When ordered W<sub>0.5</sub>Mo<sub>0.5</sub>N [Pmm2] (uniaxial [100] strain of +2%) is calculated with r²SCAN, the volume is 10.3 Å³ per atom.
We ran PBE+D3(BJ) on ordered MoS<sub>0.75</sub>Se<sub>1.25</sub> [P3m1] (P3m1 configuration, 25% heteroatomic pairs) and found that its energy relative to the P3m1 order with 15% unlike pairs is 1.176 meV/atom.
We ran LDA on MoB [I4<sub>1</sub>/amd] ((001) biaxial strain, ε = -0.8%) and found that its energy relative to the unstrained cell is 2.824 meV/atom and its mean in-plane stress, positive in tension is -5.575 GPa.
When ordered Si<sub>0.5</sub>Ge<sub>0.5</sub> [P6<sub>3</sub>mc] (-4.5% (11-20) biaxial strain, out-of-plane dimension fixed) is calculated with GFN1-xTB (tight binding) (remark: without LO-TO splitting), the top optical phonon is 514 cm⁻¹. In experiments on Si0.5Ge0.5 (diamond-type random alloy, Fd-3m), the highest zone-centre phonon is 490 cm⁻¹ (film, 300 K, Raman scattering).
When Fe<sub>4</sub>CoPdNi<sub>2</sub> [Amm2] (+4.5% (001) biaxial strain, out-of-plane dimension fixed) is calculated with GGA-PBEsol, the mean distance to the nearest neighbour is 2.520 Å, the shortest distance from Fe to its first shell of neighbours is 2.509 Å and the longest distance from Fe to its first shell of neighbours is 2.745 Å.
We ran PBE+D3+SOC on CuPt-ordered GaP<sub>0.5</sub>As<sub>0.5</sub> (uniaxial [11-20] strain of +1%) and found that its calculated smallest direct gap is 0.633 eV. Measurements on GaP0.5As0.5 (alloy, F-43m) find a smallest direct gap of 2.04 eV (polycrystal, 1e+17 carriers per cm³, 300 K, electroreflectance).
We ran rev-vdW-DF2 on ordered MoSe<sub>0.5</sub>Te<sub>1.5</sub> [P-6m2] ((0001) biaxial strain, ε = -2%) and found that its lattice constant a is 3.406 Å, its lattice constant c is 27.89 Å, its density is 7.747 g/cm³, its mean distance to the nearest neighbour is 2.660 Å, its shortest distance from Mo to its first shell of neighbours is 2.554 Å and its longest distance from Mo to its first shell of neighbours is 2.718 Å.
We ran revPBE on ordered Ga<sub>0.5</sub>Al<sub>0.5</sub>N [P3m1] and found that its volume is 11.3 Å³ per atom.
When PbHfO3 [Pm-3m] (on the lattice of PbTiO3) is calculated with PW91, the shear modulus (Hill average) is 123.7 GPa, the Young's modulus (Hill average) is 326.5 GPa, the elastic constant C11 is 592.0 GPa, the elastic constant C12 is 158.3 GPa and the elastic constant C44 is 83.33 GPa.
When TaMo<sub>2</sub>N<sub>3</sub> [P6<sub>3</sub>/mmc] is calculated with r²SCAN, the density of states within about 0.4 eV of the Fermi level is 0.406 states/eV per atom and the energy relative to the P-6m2 order is -0.632 meV/atom.
When ordered SnSe<sub>0.25</sub>S<sub>0.75</sub> [Pm] is calculated with LDA, the hole mass (harmonic mean over directions) is 0.317 m_e.
When Rh [Fm-3m] is calculated with GGA-PBE, the density of states within about 0.2 eV of the Fermi level is 1.371 states/eV per atom, the mean Fermi velocity is 5.839 10⁵ m/s, the shear modulus (Hill average) is 153.8 GPa, the Young's modulus (Hill average) is 385.1 GPa, the elastic constant C11 is 413.0 GPa and the elastic constant C12 is 181.8 GPa. Experiment gives Rh (Fm-3m) a shear modulus of 153 GPa, a Young's modulus of 378.93 GPa (polycrystal, 298 K), a C11 of 413 GPa (single crystal) and a C12 of 193.5 GPa (single crystal, 300 K).
We ran r²SCAN on K<sub>2</sub>CrAuF<sub>8</sub> [Immm] and found that its largest spin moment on one atom is 2.910 μB.
When B2 CoAl [Pm-3m] is calculated with GGA-PBEsol (remark: doubtful), the mean Fermi velocity is 2.910 10⁵ m/s.
We ran GGA-PBE on vacancy-ordered double perovskite Cs<sub>2</sub>PbCl<sub>6</sub> (at a pressure of 3 GPa) (remark: without LO-TO splitting) and found that its top optical phonon is 270 cm⁻¹.
We ran r²SCAN on ordered Na<sub>0.5</sub>Li<sub>0.5</sub>AuGe [Imm2] ((100) biaxial strain, ε = +0.8%) and found that its density of states within about 0.2 eV of the Fermi level is 0.256 states/eV per atom, its energy relative to the unstrained cell is 0.426 meV/atom and its mean in-plane stress, positive in tension is 0.525 GPa.